Simulation summary

With PBEsol, we obtain for wurtzite AlP (P63mc) (+1% uniaxial strain along [1-100]) a cell length a of 3.887 Å, a lattice parameter c of 6.328 Å, a density of 2.341 g/cc, a mean distance to the closest neighbouring atom of 2.369 Å, a shortest center-to-vertex distance in the Al coordination polyhedron of 2.369 Å and a distance from aluminum to the furthest atom in its first coordination sphere of 2.377 Å. As measured, unstrained AlP (zincblende, F-43m) has a density of 2.401 g/cm³.
Calculations on tetragonal Ir2MnF12 (I-42d) with PBE+U yield a cell volume per atom of 16.4 Å³ per atom.
Calculations on Sr2ZrNbO6 (I4/m) with r²SCAN yield a formation energy per atom of -3.36 eV atom⁻¹.
Calculations on orthorhombic GeSi3C4 (Pmm2) with PBE0 yield a computed minimum direct band gap of 3.167 eV.
With PBEsol, we obtain for trigonal Cd3MgS3Se (P3m1) a formation energy per atom of -0.80 eV atom⁻¹.
With PBEsol, we obtain for monoclinic In2GaAlO6 (Cm) (remark: doubtful) an orientationally averaged effective hole mass (harmonic average) of 0.777 m0.
Calculations on Hg3S2Se (R3) with PET-MAD-S 1.6+D3(BJ) (machine-learned potential) yield a Voigt–Reuss–Hill shear modulus of 12.03 GPa, a polycrystalline Young's modulus (Hill) of 33.57 GPa, a C11 of 69.61 GPa, a C12 of 47.27 GPa, a C13 of 40.34 GPa and a C33 of 84.45 GPa.
Calculations on willemite-II trisilicon tetranitride (I-43d) (+1% uniaxial strain along [001]) with PBE yield a minimum optical phonon frequency ω_min at the Γ point (imaginary modes negative) of 276.0 cm-1, a mean electronic dielectric constant ε_∞ of 4.700, a static refractive index n(0) averaged over directions of 2.168 and a Δn (n_e − n_o) of 0.005. Measurements on unstrained Si3N4 (amorphous) find a refractive index of 2 (at 1060 nm, 298 K). Measurements on unstrained Si3N4 (phase not stated) find an electronic permittivity of 4.
With PET-OMat-S+D3(BJ) (machine-learned potential), we obtain for rhombohedral Al2AsSb (R3m) (+1.6% biaxial strain in the (0001) plane) (remark: without LO-TO splitting) a maximum zone-center phonon frequency (no LO-TO splitting) of 358 cm-1.
With LDA, we obtain for orthorhombic ScPb2SbO6 (Imm2) (-0.8% biaxial strain in the (100) plane) an orientationally averaged effective hole mass (harmonic average) of 0.634 m0, a strain energy of 1.317 meV per atom and an average in-plane stress (tensile positive) of -2.026 GPa.
With PW91, we obtain for tetragonal Li4SrSe2Br2 (P4/mmm) (+1.5% uniaxial strain along [110], other dimensions held) a conduction-band effective mass of 0.44 m0.
Calculations on tetragonal PbSnO2 (P4mm) (+0.5% uniaxial strain along [110]) with LDA yield a computed band gap of 0.45 eV.
With SevenNet-0+D3(BJ) (machine-learned potential), we obtain for orthorhombic HfZrO4 (hafnium zirconate) (Cmmm) (at 8 GPa) a cell volume per atom of 12.4 Å³ per atom.
Calculations on orthorhombic KCu2TaSe4 (Ama2) (-2% biaxial strain in the (010) plane) with PBEsol yield a cell volume per atom of 24.2 Å³ per atom. Experiment gives unstrained KCu2TaSe4 (Ama2) a volume of 25.52 Å³/atom (diffraction).
With PET-OMat-S (machine-learned potential), we obtain for InAl2N3 (Cmc21) a cell volume per atom of 12.1 Å³ per atom.
With r²SCAN, we obtain for a two-dimensional (2D) nanosheet of In2SeS a conduction-band effective mass of 0.23 m0.
With GW (G0W0@PBE), we obtain for WMoS4 (P-6m2) (-1% biaxial strain in the (0001) plane) a computed band gap of 1.30 eV. When unstrained WMoS4 (alloy, P63/mmc) is measured, the band gap is 1.4 eV (photoluminescence at ambient conditions).
Calculations on Sc2PbSnO6 (R-3) with HSE06 yield a computed band gap of 4.31 eV.
Calculations on W2S3Se (P-6m2) (P-6m2 order with 15% unlike pairs) with PBE+D3(BJ) yield a computed minimum direct band gap of 1.168 eV.
Calculations on monoclinic YAlN2 (Pm) with PBE yield an orientationally averaged effective hole mass (harmonic average) of 0.576 m0.
With HSE06@PBE, we obtain for monoclinic MgZnSe2 (Cm) (+1.6% biaxial strain in the (100) plane) a computed band gap of 2.78 eV.
Calculations on Hg5S3Se2 (I-4m2) with PBEsol yield a Voigt–Reuss–Hill shear modulus of 15.01 GPa, a polycrystalline Young's modulus (Hill) of 41.36 GPa, a C11 of 83.30 GPa, a C12 of 35.94 GPa, a C13 of 51.16 GPa and a C33 of 66.13 GPa.
Calculations on a two-dimensional (2D) nanosheet of In3GaTe2Se2 (+1% uniaxial strain in its plane, at right angles to a shortest lattice vector) with HSE06 yield a computed band gap of 2.06 eV.
With PBEsol, we obtain for SnSiO4 (I-4m2) (remark: without LO-TO splitting) a maximum zone-center phonon frequency (no LO-TO splitting) of 847 cm-1.